Cs3TcO4 (I-42m) by MACE-MPA-0+D3(BJ) (machine-learned potential) => atomic volume 24.4 Å^3/atom
Mg4ZnSeTe4 (Cm), +1.5% biaxial strain in the (001) plane by SevenNet-l3i5+D3(BJ) (machine-learned potential) => atomic volume 30.9 Å^3/atom
AlCrAc$_2$O$_6$ (P4/mmm) by DFT-PBEsol (remark: not the ground state) => atomic volume 11.6 Å^3/atom
Pd$_2$IrGe$_4$ (P$\bar{1}$), +2% uniaxial strain parallel to [001] by DFT-PBEsol (remark: doubtful: it relaxed to a cell whose proportions differ from the given one's by over 8%) => atomic volume 16.3 Å^3/atom
AuCu$_7$ (P$\bar{6}$m2) by SevenNet-l3i5 (machine-learned potential) => atomic volume 12.7 Å^3/atom
Ga$_2$AgTa (P4/mmm) by DFT-PBEsol => atomic volume 15.9 Å^3/atom
GaCu$_4$Y$_5$ (P4/mmm), pressure: 4 GPa by DFT (r2SCAN) => atomic volume 20.2 Å^3/atom
WGe2 (I4/mmm) by LAK => atomic volume 15.3 Å^3/atom
Al$_2$SnGeP$_4$ (Fmm2) by rMS-RPBEl => atomic volume 21.5 Å^3/atom
Sn$_3$SeTe$_2$ (P$\bar{3}$m1), +1% uniaxial strain parallel to [0001] by PET-OMAD-S (machine-learned potential) => atomic volume 29.4 Å^3/atom
GaNi$_2$S$_3$ (Cm) by DFT (r2SCAN) => atomic volume 16.4 Å^3/atom
In$_3$AsSb$_2$ (Cm) by DFT-PBEsol => atomic volume 25.0 Å^3/atom
Bi$_2$FeY$_6$ (P$\bar{6}$2m) by MACE-MPA-0 (machine-learned potential) => atomic volume 28.2 Å^3/atom
Hf2MoAs6 (C222) by DFT (r2SCAN) => atomic volume 17.3 Å^3/atom
RuCu$_8$ (I4/mmm) by r2SCAN+SOC => atomic volume 11.8 Å^3/atom
In$_4$TeS$_3$ (C2/m), Cm atomic arrangement with 0% mixed pairs by PET-MAD-S 1.6 (machine-learned potential) => atomic volume 26.6 Å^3/atom
Bi$_2$PrLi$_3$ (P$\bar{3}$m1) by MACE-MPA-0 (machine-learned potential) => atomic volume 24.0 Å^3/atom [measured: volume = 23.38 Å³/atom (200 K, diffraction)]
OsCdF$_6$ (R$\bar{3}$) by DFT-PBEsol => atomic volume 14.5 Å^3/atom
Ti$_2$CaO$_5$ (P$\bar{1}$) by SevenNet-0 (machine-learned potential) => atomic volume 12.8 Å^3/atom
In6PAs5 (C222), +2% biaxial strain in the (100) plane by PET-MAD-S 1.6 (machine-learned potential) => atomic volume 28.4 Å^3/atom
Co$_3$Ru$_5$ (Im$\bar{3}$m) by PET-OMat-S (machine-learned potential) => atomic volume 13.1 Å^3/atom
In3GaAs2Sb2 (Pmm2), -1.5% biaxial strain in the (001) plane by GAM => atomic volume 32.4 Å^3/atom
Ni$_3$Ti (Pmmn) by DFT (r2SCAN) => atomic volume 11.5 Å^3/atom [measured: Ni3Ti (P63/mmc): volume = 11.67 Å³/atom (diffraction)]
SnIr$_2$LaSi (I4mm) by DFT-PBEsol => atomic volume 19.3 Å^3/atom
AgYSSe (P2$_1$), pressure: 2 GPa by hybrid DFT (HSE06) => atomic volume 22.5 Å^3/atom
Bi$_5$InBa$_2$ (I4mm) by hybrid DFT (HSE06) => atomic volume 34.1 Å^3/atom
Al$_2$TeS$_4$ (C2/m) by PET-OMat-S+D3(BJ) (machine-learned potential) => atomic volume 22.5 Å^3/atom
AuCr$_2$N (Pmmn) by DFT-PBEsol (remark: not the ground state; doubtful) => atomic volume 11.2 Å^3/atom
Ta2W3C2N3 (Amm2), -4.5% biaxial strain in the (010) plane by DFT-PBEsol => atomic volume 9.8 Å^3/atom
Mo$_2$MnMgO$_8$ (P2), +1% equibiaxial strain in (010) by DFT (r2SCAN) => atomic volume 11.2 Å^3/atom
TiHf$_3$Se$_8$ (R$\bar{3}$m), pressure: 4.5 GPa by rev-vdW-DF2 => atomic volume 22.3 Å^3/atom
Al$_6$Ag$_2$NiMo (Amm2), pressure: 6 GPa by EAM (force field) (remark: doubtful: it relaxed to a cell whose proportions differ from the given one's by over 8%) => atomic volume 15.7 Å^3/atom